{"compound": "MoReS2Se2", "space_group": "P-6m2", "system": "uniaxial strain ε = +0.75% along [11-20]", "method": "PBE+D3(BJ)", "lattice constant c [Å]": 12.48, "density [g/cm³]": 7.746, "mean distance to the nearest neighbour [Å]": 2.466, "shortest distance from Mo to its first shell of neighbours [Å]": 2.402, "longest distance from Mo to its first shell of neighbours [Å]": 2.407, "mean transverse strain [%]": -0.168}
{"compound": "InGaNSb", "space_group": "R3m", "system": "+0.8% isotropic strain within the (10-10) plane", "method": "GGA-PBE", "lattice constant c [Å]": 20.20, "density [g/cm³]": 5.870, "mean distance to the nearest neighbour [Å]": 2.212, "shortest distance from N to its first shell of neighbours [Å]": 1.952, "longest distance from N to its first shell of neighbours [Å]": 1.952, "strain normal to the (10-10) plane [%]": -0.907}
{"compound": "CrTiCN", "space_group": "P4/mmm", "system": "-3% uniaxial strain along [100]", "method": "DFT-LDA", "remark": "not the ground state", "lattice constant c [Å]": 4.062, "density [g/cm³]": 6.044, "mean distance to the nearest neighbour [Å]": 2.031, "shortest distance from C to its first shell of neighbours [Å]": 2.031, "longest distance from C to its first shell of neighbours [Å]": 2.064, "mean transverse strain [%]": 0.778}
{"compound": "GeSi4C5", "space_group": "I-4", "system": "-3% uniaxial strain along [110]", "method": "GGA-PBEsol", "lattice constant c [Å]": 4.451, "density [g/cm³]": 3.871, "mean distance to the nearest neighbour [Å]": 1.882, "shortest distance from C to its first shell of neighbours [Å]": 1.870, "longest distance from C to its first shell of neighbours [Å]": 1.975, "mean transverse strain [%]": 0.665}
{"compound": "HfZrCo6B", "space_group": "P4mm", "system": "-1.2% isotropic strain within the (100) plane", "method": "GGA-PBE", "lattice constant c [Å]": 7.255, "density [g/cm³]": 9.825, "mean distance to the nearest neighbour [Å]": 2.214, "shortest distance from B to its first shell of neighbours [Å]": 1.902, "longest distance from B to its first shell of neighbours [Å]": 1.963, "strain normal to the (100) plane [%]": 0.950}
{"compound": "LiAg2H6", "space_group": "P321", "system": "+1.5% isotropic strain within the (10-10) plane", "method": "GGA-PBEsol", "lattice constant c [Å]": 4.386, "density [g/cm³]": 4.655, "mean distance to the nearest neighbour [Å]": 1.825, "shortest distance from H to its first shell of neighbours [Å]": 1.801, "longest distance from H to its first shell of neighbours [Å]": 1.977, "strain normal to the (10-10) plane [%]": -0.989}
{"compound": "molybdenum tribromide (MoBr3)", "space_group": "P6_3/mcm", "system": "-0.8% isotropic strain within the (10-10) plane", "method": "PBE+D3(BJ)", "lattice constant c [Å]": 5.915, "density [g/cm³]": 5.040, "mean distance to the nearest neighbour [Å]": 2.580, "shortest distance from Mo to its first shell of neighbours [Å]": 2.579, "longest distance from Mo to its first shell of neighbours [Å]": 2.581, "strain normal to the (10-10) plane [%]": 0.390, "expt.": "unstrained MoBr3 (hexagonal, P63/mcm): density 4.89 g/cm³ (298 K)"}
{"compound": "Li2ZnSnS4", "space_group": "I-42m", "system": "uniaxial strain ε = -1.5% along [100]", "method": "GGA-PBE", "lattice constant c [Å]": 11.61, "density [g/cm³]": 3.136, "mean distance to the nearest neighbour [Å]": 2.392, "shortest distance from Sn to its first shell of neighbours [Å]": 2.434, "longest distance from Sn to its first shell of neighbours [Å]": 2.434, "mean transverse strain [%]": 0.623, "expt.": "unstrained Li2ZnSnS4 (phase not stated): density 3.173 g/cm³ (calculated from X-ray cell)"}
{"compound": "CsSnClIBr", "space_group": "P4/mmm", "system": "-2.4% uniaxial strain along [100]", "method": "r²SCAN", "lattice constant c [Å]": 22.22, "density [g/cm³]": 4.062, "mean distance to the nearest neighbour [Å]": 3.109, "shortest distance from Sn to its first shell of neighbours [Å]": 2.731, "longest distance from Sn to its first shell of neighbours [Å]": 3.056, "mean transverse strain [%]": 0.323}
{"compound": "Zn3InAlO6", "space_group": "R3m", "system": "uniaxial strain ε = -1.2% along [1-100]", "method": "GGA-PBEsol", "lattice constant c [Å]": 41.49, "density [g/cm³]": 5.723, "mean distance to the nearest neighbour [Å]": 1.951, "shortest distance from O to its first shell of neighbours [Å]": 1.868, "longest distance from O to its first shell of neighbours [Å]": 2.182, "mean transverse strain [%]": 0.410}
{"compound": "Pt6Au5Zn", "space_group": "P-6m2", "system": "-1.6% isotropic strain within the (10-10) plane", "method": "GGA-PBEsol", "lattice constant c [Å]": 27.57, "density [g/cm³]": 19.91, "mean distance to the nearest neighbour [Å]": 2.701, "shortest distance from Pt to its first shell of neighbours [Å]": 2.584, "longest distance from Pt to its first shell of neighbours [Å]": 2.874, "strain normal to the (10-10) plane [%]": 1.625}
{"compound": "SnPbSSe", "space_group": "R3m", "method": "r²SCAN", "remark": "doubtful", "lattice constant c [Å]": 20.98}
{"compound": "Ba2SrSi6", "space_group": "P-3m1", "system": "+1.5% isotropic strain within the (10-10) plane", "method": "GGA-PBEsol", "lattice constant c [Å]": 15.67, "density [g/cm³]": 3.998, "mean distance to the nearest neighbour [Å]": 2.691, "shortest distance from Sr to its first shell of neighbours [Å]": 3.163, "longest distance from Sr to its first shell of neighbours [Å]": 3.173, "strain normal to the (10-10) plane [%]": -0.992}
{"compound": "Cu3Ni", "space_group": "I4/mmm", "system": "+1% uniaxial strain along [100]", "method": "r²SCAN", "lattice constant c [Å]": 6.949, "density [g/cm³]": 9.251, "mean distance to the nearest neighbour [Å]": 2.490, "shortest distance from Cu to its first shell of neighbours [Å]": 2.490, "longest distance from Cu to its first shell of neighbours [Å]": 2.538, "mean transverse strain [%]": -0.395}
{"compound": "MoSiC2", "space_group": "P3m1", "system": "+2.4% isotropic strain within the (10-10) plane", "method": "DFT-LDA", "lattice constant c [Å]": 11.18, "density [g/cm³]": 5.364, "mean distance to the nearest neighbour [Å]": 1.914, "shortest distance from C to its first shell of neighbours [Å]": 1.864, "longest distance from C to its first shell of neighbours [Å]": 2.132, "strain normal to the (10-10) plane [%]": -1.910}
{"compound": "Pb3CdSeTe3", "space_group": "Pmmm", "system": "uniaxial strain ε = -2.4% along [010]", "method": "GGA-PBEsol", "remark": "doubtful", "lattice constant c [Å]": 8.798}
{"compound": "HfSiC2", "space_group": "R3m", "method": "GGA-PBE", "remark": "doubtful", "lattice constant c [Å]": 16.82}
{"compound": "silver perrhenate (AgReO4)", "space_group": "I4_1/a", "system": "+2.4% isotropic strain within the (100) plane", "method": "r²SCAN", "lattice constant c [Å]": 11.83, "density [g/cm³]": 6.998, "mean distance to the nearest neighbour [Å]": 1.879, "shortest distance from Ag to its first shell of neighbours [Å]": 2.521, "longest distance from Ag to its first shell of neighbours [Å]": 2.664, "strain normal to the (100) plane [%]": -2.494, "expt.": "unstrained AgReO4 (I41/a): density 7.05 g/cm³ (298 K); unstrained AgReO4 (scheelite type, I41/a): c = 11.81 Å"}
{"compound": "Hf2ZrTiO8", "space_group": "P-42m", "system": "-0.8% uniaxial strain along [100]", "method": "GGA-PBE", "lattice constant c [Å]": 5.103, "density [g/cm³]": 7.917, "mean distance to the nearest neighbour [Å]": 1.998, "shortest distance from Zr to its first shell of neighbours [Å]": 2.124, "longest distance from Zr to its first shell of neighbours [Å]": 2.322, "mean transverse strain [%]": 0.233}
{"compound": "HfZrNbN3", "space_group": "P3m1", "system": "+1.2% isotropic strain within the (10-10) plane", "method": "GGA-PBE", "lattice constant c [Å]": 15.80, "density [g/cm³]": 9.562, "mean distance to the nearest neighbour [Å]": 2.246, "shortest distance from N to its first shell of neighbours [Å]": 2.213, "longest distance from N to its first shell of neighbours [Å]": 2.336, "strain normal to the (10-10) plane [%]": -1.031}
{"compound": "NbMoN2", "space_group": "P-3m1", "system": "+1.2% isotropic strain within the (10-10) plane", "method": "GGA-PBE", "lattice constant c [Å]": 5.830, "density [g/cm³]": 8.466, "mean distance to the nearest neighbour [Å]": 2.207, "shortest distance from Mo to its first shell of neighbours [Å]": 2.197, "longest distance from Mo to its first shell of neighbours [Å]": 2.204, "strain normal to the (10-10) plane [%]": -0.852}
{"compound": "In3Ga3N4As2", "space_group": "P3m1", "system": "+0.5% biaxial strain in the (10-10) plane", "method": "GGA-PBE", "lattice constant c [Å]": 18.25, "density [g/cm³]": 5.915, "mean distance to the nearest neighbour [Å]": 2.197, "shortest distance from As to its first shell of neighbours [Å]": 2.370, "longest distance from As to its first shell of neighbours [Å]": 2.536, "strain normal to the (10-10) plane [%]": -0.392}
{"compound": "Pd3GaBiS2", "space_group": "R-3m", "system": "+1.5% isotropic strain within the (10-10) plane", "method": "GGA-PBE", "lattice constant c [Å]": 14.75, "density [g/cm³]": 7.979, "mean distance to the nearest neighbour [Å]": 2.535, "shortest distance from Bi to its first shell of neighbours [Å]": 2.939, "longest distance from Bi to its first shell of neighbours [Å]": 2.965, "strain normal to the (10-10) plane [%]": -1.571}
{"compound": "AsZrN2Cl", "space_group": "I-4m2", "method": "GGA-PBEsol", "remark": "doubtful", "lattice constant c [Å]": 11.72}
{"compound": "BaAlSiH", "space_group": "P3m1", "system": "+1% biaxial strain in the (10-10) plane", "method": "GGA-PBEsol", "lattice constant c [Å]": 5.136, "density [g/cm³]": 3.874, "mean distance to the nearest neighbour [Å]": 2.146, "shortest distance from H to its first shell of neighbours [Å]": 1.753, "longest distance from H to its first shell of neighbours [Å]": 1.753, "strain normal to the (10-10) plane [%]": -0.514}
{"compound": "silver tetrafluoroaurate (AgAuF4)", "space_group": "I4/mcm", "system": "+2% isotropic strain within the (001) plane", "method": "r²SCAN", "remark": "doubtful", "lattice constant c [Å]": 10.52, "mean distance to the nearest neighbour [Å]": 2.050, "expt.": "unstrained AgAuF4 (I4/mcm): a = 5.791, c = 10.817 Å (synchrotron powder XRD)"}
{"compound": "GaAlP2", "space_group": "P-4m2", "system": "uniaxial strain ε = +1.5% along [100]", "method": "GGA-PBE", "lattice constant c [Å]": 5.465, "density [g/cm³]": 3.128, "mean distance to the nearest neighbour [Å]": 2.386, "shortest distance from Ga to its first shell of neighbours [Å]": 2.390, "longest distance from Ga to its first shell of neighbours [Å]": 2.402}
{"compound": "MoPdGe", "space_group": "P-62m", "system": "-1.5% isotropic strain within the (10-10) plane", "method": "GGA-PBE", "lattice constant c [Å]": 3.874, "density [g/cm³]": 9.980, "mean distance to the nearest neighbour [Å]": 2.501, "shortest distance from Ge to its first shell of neighbours [Å]": 2.406, "longest distance from Ge to its first shell of neighbours [Å]": 2.666, "strain normal to the (10-10) plane [%]": 1.690}
{"compound": "tetragonal lead titanate", "space_group": "P4mm", "system": "-1.5% isotropic strain within the (110) plane", "method": "GGA-PBEsol", "remark": "doubtful", "lattice constant c [Å]": 4.130, "expt.": "unstrained PbTiO3 (tetragonal perovskite, P4mm): a = 3.904, c = 4.152 Å (300 K)"}
{"compound": "Be3Ti", "space_group": "R-3m", "system": "uniaxial strain ε = +0.8% along [11-20]", "method": "GGA-PBEsol", "lattice constant c [Å]": 21.07, "density [g/cm³]": 3.087, "mean distance to the nearest neighbour [Å]": 2.250, "shortest distance from Be to its first shell of neighbours [Å]": 2.132, "longest distance from Be to its first shell of neighbours [Å]": 2.257, "mean transverse strain [%]": -0.163, "expt.": "unstrained Be3Ti (NbBe3 type, R-3m): a = 4.49, c = 21.32 Å; unstrained Be3Ti (R-3m): density 3.008 g/cm³ (X-ray density)"}
{"compound": "39R-SiC", "space_group": "R3m", "system": "+3% biaxial strain in the (11-20) plane", "method": "GGA-PBEsol", "lattice constant c [Å]": 101.1, "density [g/cm³]": 3.064, "mean distance to the nearest neighbour [Å]": 1.904, "shortest distance from C to its first shell of neighbours [Å]": 1.903, "longest distance from C to its first shell of neighbours [Å]": 1.943, "strain normal to the (11-20) plane [%]": -0.848, "expt.": "unstrained SiC (33R, R3m): a = 3.08, c = 83.1 Å; unstrained SiC (α, P63mc): density 3.15 g/cm³ (single crystal, whisker)"}
{"compound": "SnO", "space_group": "Pmn21", "method": "PBE+D3(BJ)", "remark": "doubtful", "lattice constant c [Å]": 3.911}